Crystal & Symmetry & Case & Method & Remark & Volume per atom [Å³/atom] & experiment \\
\hline
Ag$_5$Pd$_4$ & Immm & +3% (100) biaxial strain & DFT (PBEsol) & - & 16 & - \\
Ni$_3$MnSc$_2$ & Cmmm & +0.8% axial strain in the [001] direction & DFT (PBEsol) & - & 14 & - \\
TeO$_3$ & R$\bar{3}$c & - & DFT (PBEsol) & - & 12 & volume 11.27 Å³/atom (diffraction) \\
Zr$_3$SiO & Cmcm & - & DFT (PBEsol) & - & 16 & - \\
Y2Si2O7 & P21/m & -1% biaxial strain in the (010) plane & r2SCAN meta-GGA & - & 13 & unstrained Y2Si2O7 (P21/m): volume 12.79 Å³/atom (diffraction) \\
CrRhPtPd & P4mm & - & DFT (PBEsol) & - & 14 & - \\
Sc$_4$Pd$_4$Cu$_4$Ga$_2$AlIn & I-42m, No. 121 & - & r2SCAN meta-GGA & - & 16 & - \\
Bi$_4$Cu$_2$Mg$_2$Ba$_3$ & P$\bar{3}$m1 & -1% (0001) biaxial strain & DFT (PBEsol) & - & 31 & - \\
Ni$_2$RuWGe$_2$ & P4mm & - & PET-OMat-S (machine-learned potential) & - & 14 & - \\
MgNi$_3$ & I4/mmm & - & MACE-MPA-0 (machine-learned potential) & - & 12 & - \\
NiSrP$_6$ & C2/m & - & DFT (PBEsol) & - & 19 & - \\
BiAuCs$_2$ & Cmcm & -1.5% (100) biaxial strain & r2SCAN meta-GGA & - & 44 & - \\
Hf$_3$Ca$_4$O$_{10}$ & I4/mmm & - & DFT (PBEsol) & - & 14 & - \\
SnMg$_2$S$_4$ & I$\bar{4}$2m & - & PET-MAD-S 1.6+D3(BJ) (machine-learned potential) & - & 25 & - \\
rhombohedral Cd5SSeTe3 & No. 160 & +1.5% equibiaxial strain in (0001) & DFT (PBEsol) & - & 32 & - \\
PtCr & Pmma & - & TM & not the ground state; doubtful & 13 & - \\
rhombohedral SnCdO$_3$ & - & - & r2SCAN meta-GGA & - & 13 & - \\
TiVPd10 & C2/m & - & DFT (PBEsol) & - & 14 & - \\
Hf$_4$Ca$_3$SrSb$_8$ & R$\bar{3}$m & at a pressure of 6 GPa & r2SCAN meta-GGA & - & 26 & - \\
Au$_3$RuMg$_4$ & P4/mmm & - & BEEF-vdW & - & 18 & - \\
SbSnPS$_6$ & R3 & - & MACE-MPA-0 (machine-learned potential) & - & 22 & - \\
UAsSe & P4/nmm & - & N12 & - & 21 & volume 22.11 Å³/atom (diffraction) \\
FeLa$_2$LiO$_6$ & R$\bar{3}$ & -1.5% axial strain in the [0001] direction & r2SCAN meta-GGA & not the ground state & 11 & - \\
Hg$_4$AgBa$_2$Sb$_3$ & P$\bar{4}$m2 & - & PET-OMat-S (machine-learned potential) & doubtful: it relaxed to a cell whose proportions differ from the given one's by over 8% & 31 & - \\
zinc-blende GaSb & F-43m & -2.4% biaxial strain in the (001) plane & optB88-vdW & - & 29 & - \\
Pb$_2$BiNaO$_6$ & C2/m & - & MACE-MPA-0 (machine-learned potential) & - & 17 & - \\
MoKRbCl$_4$Br$_2$ & C2 & -1.2% axial strain in the [001] direction & r2SCAN meta-GGA & - & 29 & - \\
Ir3Te2 & R32 & - & DFT-LDA & - & 20 & - \\
NaSbO$_3$ & Cmcm & - & DFT (PBEsol) & - & 12 & NaSbO3 (R-3): volume 12.92 Å³/atom (diffraction) \\
Ni$_2$RuSi$_2$ & I4/mmm & - & DFT (PBEsol) & - & 12 & - \\
AsTe & Fm$\bar{3}$m & - & DFT-LDA & - & 25 & - \\
LaFCl$_2$ & R3m & +0.5% axial strain in the [1$\bar{1}$00] direction & PET-MAD-S 1.6+D3(BJ) (machine-learned potential) & - & 23 & - \\